Cd$_2$Au$_3$Si in R$\bar{3}$m by DFT (LDA) (remark: doubtful: it includes the strain energy of another functional's geometry) -> ΔE$_f$ -0.01 eV/atom
HfAuZn$_4$ in P6/mmm by SevenNet-0 (machine-learned potential) (remark: without LO-TO splitting) -> highest phonon wavenumber at q = 0 (without LO–TO splitting) 209 cm⁻¹
CsTlCu$_2$Cl$_4$ in I222 by PET-OMAD-S (machine-learned potential) -> average volume per atom 29.5 Å^3/atom
ordered Ga$_{0.5}$Al$_{0.5}$BP$_2$ in Amm2, biaxially strained by -3% in the (001) plane, cell otherwise fixed by PET-MAD-S 1.6 (machine-learned potential) (remark: without LO-TO splitting) -> highest phonon wavenumber at q = 0 (without LO–TO splitting) 729 cm⁻¹
LiRhS2 in P-3m1 by r²SCAN+D3(BJ) -> static dielectric constant κ 16.3
AlB2-type CaSi$_2$ by r²SCAN-L -> ΔE$_f$ -0.29 eV/atom [lab value: CaSi2 (R-3m): formation enthalpy = -113 kJ/mol (give or take 0.017, at 298 K, from vapour pressures by Knudsen effusion)]
K$_2$ScH$_5$ in P4/mmm by vdW-DF3-opt1 -> theoretical minimum direct band gap 2.127 eV
2H delafossite CuAlO$_2$, -3.6% (11$\bar{2}$0) biaxial strain by LDA (VWN) -> theoretical bandgap energy 2.30 eV
ZnO in F$\bar{4}$3m, uniaxial strain ε = -2.4% along [110] by Tersoff (force field) -> energy difference ΔE with respect to the unstrained lattice 3.976 meV per atom, uniaxial tensile stress (negative in compression) -4.648 GPa
TiMo2 in Cmmm by DFT (r2SCAN) -> average volume per atom 15.6 Å^3/atom
ZnHgTi2O6 in R3, +1.2% uniaxial strain along [0001] by DFT (PBEsol) -> energy difference ΔE with respect to the unstrained lattice 0.783 meV per atom, uniaxial tensile stress (negative in compression) 1.880 GPa
ZnSe in P4$_2$/mnm by DFT (PBEsol) -> static dielectric constant κ 9.6 [lab value: ZnSe (F-43m): static permittivity = 9.12 (300 K)]
Rb$_4$HClBr$_2$ in P2/m by DFT (PBEsol) -> lowest optical-branch frequency at the BZ center (negative for an imaginary mode) 34.87 cm⁻¹
Zn2Ge2P3Sb in C2, -1.2% uniaxial strain along [010] by DFT (r2SCAN) -> energy difference ΔE with respect to the unstrained lattice 0.846 meV per atom, uniaxial tensile stress (negative in compression) -1.027 GPa
Zr2AuZn in I4/mmm by hybrid DFT (HSE06) -> ΔE$_f$ -0.34 eV/atom
NiRhAl$_2$ in P4/mmm by BEEF-vdW (remark: without LO-TO splitting) -> highest phonon wavenumber at q = 0 (without LO–TO splitting) 344 cm⁻¹
Sr3InO in Pm-3m by DFT (LDA) -> lowest optical-branch frequency at the BZ center (negative for an imaginary mode) 83.63 cm⁻¹
β-Ga$_2$Se$_3$ in Cc, +1.6% (001) biaxial strain by DFT (PBEsol) (remark: doubtful) -> mean electronic dielectric constant ε$_∞$ 8.281, n$_{avg}$ (long-wavelength limit, mean over directions) 2.878 [lab value: unstrained Ga2Se3 (F-43m): refractive index = 2.7 (Wemple-DiDomenico fit to the index from reflectance below the gap); unstrained Ga2Se3 (phase not stated): electronic permittivity = 8.9]
C40 NbSi$_2$ by DFT (PBEsol) -> average volume per atom 14.4 Å^3/atom [lab value: volume = 14.60 Å³/atom (diffraction)]
CaZr2Pd2 in I4/mmm by DFT (PBEsol) -> ΔE$_f$ -0.40 eV/atom
ordered In$_{0.6}$Ga$_{0.2}$Al$_{0.2}$P in Imm2 by DFT (r2SCAN) -> theoretical bandgap energy 1.56 eV
TaPt$_2$ in Cmcm by LDA (VWN)+SOC -> density of electronic states g(E) within roughly 0.2 eV on either side of the Fermi level 0.416 states/eV per atom
FeIr$_3$Rh in Cm by DFT (r2SCAN) (remark: not the ground state) -> density of electronic states g(E) within roughly 0.4 eV on either side of the Fermi level 0.838 states/eV per atom, spin polarization around the Fermi energy 0.67 %, maximum zone-centre vibrational frequency of the computational cell 217.6 cm⁻¹, largest on-site spin moment 3.277 Bohr magnetons, energy relative to the composition-weighted average of FeIr$_4$ and FeRh$_4$ in their I4/m forms -9.702 meV per atom
LiCdBi in F$\bar{4}$3m by DFT (r2SCAN) -> ΔE$_f$ -0.34 eV/atom
Ti$_2$H in C2/m by r²SCAN+SOC -> theoretical bandgap energy 0.00 eV
MgHg2Te3 in Imm2, at 2 GPa by GW (G₀W₀@HSE06) -> theoretical bandgap energy 1.40 eV
ScYPtGa in Amm2 by hybrid DFT (HSE06) -> density of electronic states g(E) within roughly 0.2 eV on either side of the Fermi level 0.495 states/eV per atom, mean carrier speed at the Fermi energy 4.298 10⁵ m/s, Hill shear modulus 34.25 GPa, E$_{Hill}$ 90.77 GPa, ν (Hill average) 0.325, longitudinal wave velocity of the polycrystalline aggregate 4.107 km s⁻¹
LaAuSe$_2$ in Pnnm, -4.5% (010) biaxial strain by WC (remark: without LO-TO splitting) -> highest phonon wavenumber at q = 0 (without LO–TO splitting) 229 cm⁻¹
Y$_2$O$_3$ in R$\bar{3}$c by DFT (r2SCAN) -> average volume per atom 14.6 Å^3/atom [lab value: Y2O3 (Ia-3): volume = 14.91 Å³/atom (diffraction)]
NiZn2Al6 in P-62m by hybrid DFT (HSE06) -> lowest optical-branch frequency at the BZ center (negative for an imaginary mode) 85.58 cm⁻¹
ordered Ta$_{0.75}$Nb$_{0.25}$AsO in P1 by BEEF-vdW -> theoretical bandgap energy 0.00 eV
Ca2Zn4B4ON in Cmmm, on the lattice of Ca2Co4B4ON by hybrid DFT (HSE06) -> density of electronic states g(E) within roughly 0.4 eV on either side of the Fermi level 0.181 states/eV per atom